compound	space group	case	method	remark	result	experiment
WMo3Se3S3Te2	Pm	+4.5% biaxial strain in the (001) plane	LAK	-	calculated energy band gap 0.0 eV	-
trigonal W2Mo2S3Se5	P3m1	-	LDA	-	calculated smallest direct gap 1.115 eV	-
monoclinic BaSrHfZrO6	P2/m	at 8 GPa	PBE	-	average volume per atom 14 Å^3/atom	-
tetragonal Mg2Hg2SSeTe2	P4mm	-	rev-vdW-DF2	-	ρ_calc 6.895 g/cm^3; mean distance to the closest neighbouring atom 2.747 Å; a-axis length 4.116 Å; c 11.60 Å; d_avg (Hg site to first-shell neighbours) 2.868 Å	-
diamond (carbon)	-	+5.4% shear strain between [110] and [001]	PET-OMat-S (machine-learned potential)	-	energy relative to the unstrained structure 28.58 meV atom⁻¹; τ_shear 29.68 GPa	-
cubic strontium diiodide	Fm-3m	-1.5% biaxial strain in the (001) plane	PBE	doubtful	average electron effective mass 0.53 m0	-
tetragonal perovskite barium metatitanate	-	+1.2% biaxial strain in the (110) plane	r2SCAN	doubtful	orientationally averaged effective hole mass (harmonic average) 1.263 m0	-
rhombohedral CsNiP3O9	R3	-	MACE-MPA-0 (machine-learned potential)	without LO-TO splitting	maximum zone-center phonon frequency (no LO-TO splitting) 1190 cm-1	-
tetragonal PbCuO2	P4/nmm	+1.6% biaxial strain in the (001) plane	rev-vdW-DF2	-	calculated energy band gap 0.0 eV	-
SrV2GeO6	Cc	-	PBE+U	-	calculated band gap on the k-point mesh, which may exceed the true gap (0 if below 0.1 eV) 0.88 eV	-
NiW	P4/mmm	on the lattice of NiFe	WC	-	net spin moment 0.0 μ_B/atom	-
hexagonal TaSnS4	P-6m2	-	rVV10	-	heat of formation -0.6 eV atom⁻¹	-
tetragonal AgIn4	I4/mmm	on the lattice of CuIn4	r2SCAN+rVV10	-	density of electronic states g(E) within roughly 0.2 eV on either side of the Fermi level 0.395 states/eV per atom	-
trigonal ZrSiC2	P3m1	+2% biaxial strain in the (0001) plane	MACE-MPA-0 (machine-learned potential)	-	wavenumber of the lowest-lying optical phonon at the Brillouin zone centre (negative if imaginary) 46.03 cm-1	-
orthorhombic potassium nickel phosphate	Pna21	-	PBE+U	-	average volume per atom 15 Å^3/atom	volume = 14.12 Å³/atom (diffraction)
Pb2SnHgTe4	P4/mmm	+3% biaxial strain in the (110) plane	PBEsol	-	a-axis length 4.488 Å; c 13.09 Å; ρ_calc 7.842 g/cm^3; mean distance to the closest neighbouring atom 3.114 Å; shortest Hg–neighbor distance in the first coordination shell 3.113 Å; d_max from Hg to its first coordination shell 3.374 Å	-
wurtzite GaP	P63mc	+0.8% biaxial strain in the (10-10) plane	GLLB-SC	-	calculated smallest direct gap 2.122 eV	GaP (P63mc): band gap = 2.19 eV (nanostructure, film, 10 K, photoluminescence excitation)
rhombohedral YTaO2S2	R-3m	-	r2SCAN	doubtful	density of electronic states g(E) within roughly 0.2 eV on either side of the Fermi level 0.039 states/eV per atom	-
monoclinic dibasic sodium phosphate	P21	+0.5% uniaxial strain along [010]	HSE06@PBE	-	calculated smallest direct gap 6.882 eV	-
L12 PtPd3	-	on the lattice of MnPd3	r2SCAN	-	density of electronic states g(E) within roughly 0.2 eV on either side of the Fermi level 1.821 states/eV per atom; mean Fermi speed 2.786 10⁵ m/s	-
olivine FePO4	Pnma	-	rSCAN	not the ground state	net spin moment 0.8 μ_B/atom	-
monoclinic Ta2Nb2CN3	Cm	+3% uniaxial strain along [100]	LAK	-	calculated energy band gap 0.0 eV	-
monoclinic ZrWSi4	C2/m	-	PET-MAD-S 1.6 (machine-learned potential)	without LO-TO splitting	maximum zone-center phonon frequency (no LO-TO splitting) 373 cm-1	-
NbSSe	-	sheet	revPBE	-	density of electronic states g(E) within roughly 0.2 eV on either side of the Fermi level 0.897 states/eV per atom	-